Ga₂TeSH₂ (P1, #1) by rVV10 (remark: doubtful: the cell and its end members may not have kept one structure) → energy of mixing from GaSH and GaTeH in the P1 structure 16.70 meV/atom
zinc-blende MgTe, under biaxial strain of +1.6% in the (001) plane by DFT (PBEsol) → volume 33.7 Å³/atom; vs measured: unstrained MgTe (P63mc): volume = 32.42 Å³/atom (diffraction)
Hf₂ZnIn (P4/mmm, #123) by DFT (PBEsol) → phonon-limited resistivity at 300 K 28.4 μΩ cm
In₄NSb₂As (Pmm2, #25) by DFT (PBEsol) → bulk modulus 55 GPa
Sc₂Se₂Te (Immm, #71) by DFT (PBEsol) → volume 25.8 Å³/atom
HgZn₃Te₃S (Cm, #8) by DFT (PBEsol) → shear modulus (Hill average) 20.65 GPa, Young's modulus (Hill average) 54.58 GPa, highest zone-centre vibration of the computed cell 265.9 cm⁻¹, energy of mixing from HgZn3S4 and HgZn3Te4 in the Cm structure 38.19 meV/atom, Poisson's ratio (Hill average) 0.322, longitudinal speed of sound in a polycrystal 3.554 km/s
La₂AsSe (R3̄m, #166) by DFT (PBEsol) → elastic Debye temperature 274.7 K
ordered Ba₀.₅Sr₀.₅F (C2/m, #12) by HSE06 hybrid DFT → volume 28.7 Å³/atom
SrCrF₆ (R3̄m, #166) by DFT (PBEsol) → formation energy -3.05 eV/atom
L12 Ni3Sn (Pm-3m), -1.5% biaxial strain in the (001) plane by HSE12 → lowest optical phonon at the zone centre (negative if imaginary) 140.4 cm⁻¹
AsP₃O₄F₄ (P1, #1) by HSE06+D3(BJ) (remark: doubtful: it relaxed to a cell whose proportions differ from the given one's by over 8%) → volume 16.1 Å³/atom
ScAgSSe (Cm, #8), under biaxial strain of -2% in the (010) plane by optPBE-vdW → energy relative to the unstrained cell 6.020 meV/atom, mean in-plane stress, positive in tension -2.227 GPa
CsSbO₂ (C2/c, #15), with the lattice vectors of RbSbO₂ by DD-PBE0 → calculated smallest direct gap 4.105 eV
ZrTaSi (P6̄2m, #189), with the lattice vectors of ZrMoSi by HSE12s → density of states within about 0.2 eV of the Fermi level 0.870 states/eV per atom
Cd2Si2PSb3 (C2) by WC → formation energy 0.04 eV/atom
VCoSi (P6̄2m, #189) by MACE-MPA-0 (machine-learned potential) → shear modulus (Hill average) 86.60 GPa, Young's modulus (Hill average) 226.8 GPa, elastic constant C11 296.7 GPa, elastic constant C12 118.2 GPa, elastic constant C13 177.9 GPa, elastic constant C33 242.3 GPa